Computed values

Compound  Space group  System  Method  Remark  Electronic dielectric constant  measured
hambergite (Be2(BO3)(OH))  -  -  PBE0  -  2.48  -
niter (KNO3)  -  -  DFT (LDA)  -  2.28  -
stibnite Sb2S3  -  on the r2SCAN+D4 structure  DFT (r2SCAN)  -  10.9  electronic permittivity = 9.5 (along c, 320 K, infrared reflectance)
orthorhombic Sb2Se3  -  on the r2SCAN+rVV10 structure  r2SCAN with spin-orbit coupling  by independent particles and with the shift to HSE06's gap  15.3  electronic permittivity = 13.7 (in the basal plane)
MgTa2O6  P42/mnm  -  B3LYP  -  4.41  -
β-GaS  P63/mmc  -  hybrid DFT (HSE06)  -  4.95  electronic permittivity = 6.54 (beta, hexagonal layered, single crystal, in the basal plane, 300 K, refractive index dispersion from transmission and reflection)
orthoferrite TmFeO3  -  -  revPBE  -  10.5  -
chalcostibite CuSbS2  -  on the r2SCAN+D4 structure  DFT (r2SCAN)  -  12.2  -
Gd2CuO4  I4/mmm  on the r2SCAN+rVV10 structure  PBEsol+U  on the structure from r²SCAN+rVV10  6.91  electronic permittivity = 5.9 (single crystal, in the basal plane, 300 K, infrared reflectance)
CaV2O6  C2/m  -  HSE06+D3  -  3.59  -
Sr5Nb4O15  P-3c1  on the r2SCAN+D4 structure  DFT (r2SCAN)  -  4.50  -
CuSO4  Pnma  -  DFT (LDA)  -  11.8  -
tetragonal SrMoO4  -  -  HSE06+D3  -  3.35  -
defect stannite HgIn2Te4  -  -  DFT (r2SCAN)  -  9.58  electronic permittivity = 8.53 (defect stannite, single crystal, along c, 300 K, infrared reflectivity)
antiferroelectric orthorhombic PbHfO3  -  -  RPBE  -  5.87  -
cubic CoO  Fm-3m  on the r2SCAN+U structure  r2SCAN+U with independent particles and r2SCAN+U's gap  -  5.14  electronic permittivity = 5 (rocksalt, paramagnetic, single crystal, 300 K, infrared reflectivity fit up to 2000 cm-1)
tetragonal CdP2  -  on the r2SCAN structure  hybrid DFT (HSE06)  on the structure from r²SCAN  8.17  CdP2 (tetragonal): electronic permittivity = 8.1 (single crystal, in the basal plane, 300 K, infrared reflectivity oscillator fit)
NaV2O5  Pmmn  on the r2SCAN+U structure  DFT (PBEsol)  on the structure from r²SCAN+U  7.74  electronic permittivity = 3.9 (single crystal, along c, 300 K, oscillator fit to infrared reflectivity)
LiMgVO4  Cmcm  -  DFT (LDA)  -  3.69  -
orthorhombic CsPbBr3  Pnma  -  DFT (PBE)  -  4.23  -
tetragonal PbWO4  -  -  PBE+U  -  4.71  electronic permittivity = 4.3 (single crystal, in the basal plane, 293 K, infrared reflectivity oscillator fit)
zincochromite (ZnCr2O4)  -  -  DFT (PBEsol)  -  6.42  -
chalcopyrite ZnSiAs2  -  -  r2SCAN+D3  -  10.9  electronic permittivity = 10.475 (along c)
rock-salt NiO  -  -  DFT (PBEsol)  -  22.3  electronic permittivity = 5.7 (298 K)
BaGa2Si2O8  C2/c  -  PBE0  -  2.60  -
scheelite-type PbMoO4  -  -  PBE0  -  4.48  -
livingstonite HgSb4S8  -  on the r2SCAN+rVV10 structure  DFT (r2SCAN)  -  10.2  electronic permittivity = 7 (livingstonite, 295 K)
lawrencite (FeCl2)  R-3m  on the r2SCAN+D4 structure  hybrid DFT (HSE06)  on the structure from r²SCAN+D4  3.35  -
zircon-type ZrSiO4  -  -  r2SCANh  -  3.71  electronic permittivity = 3.84 (zircon, above 10^12 Hz)
B2 CsI  -  -  HSEsol  -  3.22  electronic permittivity = 3.09 (298 K)
gamma-AgI  -  -  B3LYP  -  4.17  electronic permittivity = 4.72 (zinc blende)
ZB InP  -  on the r2SCAN+rVV10 structure  r2SCAN+rVV10 with independent particles and HSE06's gap  -  9.13  electronic permittivity = 9.6 (300 K)